formula & symmetry & system & experiment & functional & remark & magnetic moment [μB/atom] \\
\hline
cubic Cd3MnO4 & Pm-3m, No. 221 & - & - & PBE & - & 0.00 \\
MnFeNi2P2 & Pmn21 & -1% uniaxial strain along [100] & - & PBE & - & 0.53 \\
hexagonal Nb4VSe8 & P6_3/mmc, No. 194 & at a pressure of 2 GPa & - & HSE06 & - & 0.15 \\
monoclinic WNb2VO8 & Pm, No. 6 & -3% strain applied along the [100] axis & - & PBEsol & doubtful & 0.14 \\
Li2MnVF10 & P-1 & - & - & r2SCAN & - & 0.29 \\
FeCo2 & C2/m & -1.5% biaxial strain in the (001) plane & - & PBEsol & - & 1.87 \\
spinel zinc cobaltite & - & - & - & PBE+U & - & 0.00 \\
rhombohedral RhCo & R-3m, No. 166 & at a pressure of 4 GPa & - & PBE+rVV10L & - & 1.07 \\
hexagonal CrWN2 & P-6m2, No. 187 & - & - & revPBE & - & 0.33 \\
hexagonal NbMo2VS8 & P-6m2, No. 187 & - & - & PBE+D3(BJ) & - & 0.07 \\
CoAg & P-6m2 & - & - & PBEsol & doubtful & 0.85 \\
tetragonal Cs2SrV4O12 & P4/mmm, No. 123 & - & - & PBE+U & - & 0.00 \\
triclinic H12CuSnN2O6 & P-1, No. 2 & under biaxial strain of -1.5% in the (100) plane & - & PBEsol+D3(BJ) & - & 0.05 \\
FeRhGe & P-62m & +2.25% shear strain between [11-20] and [1-100] & - & PBEsol & - & 0.95 \\
vanadium diselenide (VSe2) & - & free-standing 2D crystal, at the lattice parameters of NbSe2 & - & MS2 & - & 0.33 \\
hexagonal Mn3IrAl3Sn & P-6m2, No. 187 & ε_biax = -2.4% in the (0001) plane, all other strains zero & - & LDA & - & 0.61 \\
MnFeNi2 & Imm2 & - & - & LDA & - & 0.00 \\
orthorhombic FeNiGe2 & Pmc2_1, No. 26 & under biaxial strain of -2.25% in the (001) plane & - & WC & - & 0.25 \\
Na2NiO6 & R-3 & - & - & PBEsol & - & 0.12 \\
orthorhombic FeCoB2 & Pmn2_1, No. 31 & under biaxial strain of +3% in the (001) plane & - & LDA & - & 0.28 \\
cubic VSi3 & Pm-3n, No. 223 & - & - & r2SCAN & - & 0.35 \\
hexagonal BaSr2Cr6O12 & P-6, No. 174 & - & - & PBE+U & - & 0.86 \\
monoclinic Co3Fe & C2/m, No. 12 & under biaxial strain of -2.4% in the (001) plane & - & PBEsol & - & 1.77 \\
orthorhombic Mn2ZnS3 & Immm, No. 71 & - & - & LDA & not the ground state & 1.33 \\
rhombohedral CrVCN & R3m, No. 160 & - & - & AM05 & - & 0.40 \\
trigonal FeCoNi & P3m1, No. 156 & ε_biax = +1.5% in the (0001) plane, all other strains zero & unstrained Fe0.333Co0.333Ni0.333 (alloy, Fm-3m): saturation moment per atom = 1.702 μB (5 K, SQUID magnetometry) & LDA & - & 1.59 \\
PtNi2 & I4/mmm & - & - & LDA & - & 0.46 \\
V2Te3S & - & sheet & - & LDA & - & 0.19 \\
cubic VCo3N & Pm-3m, No. 221 & under biaxial strain of +1% in the (001) plane & - & PBEsol & - & 0.95 \\
cubic RbK2VO3 & P2_13, No. 198 & - & - & r2SCAN & - & 0.00 \\
monoclinic IrRhCo2 & P2/m, No. 10 & - & - & WC & - & 1.12 \\
K4CrPtF12 & R-3m & +1.5% biaxial strain in the (0001) plane & - & PBEsol & - & 0.11 \\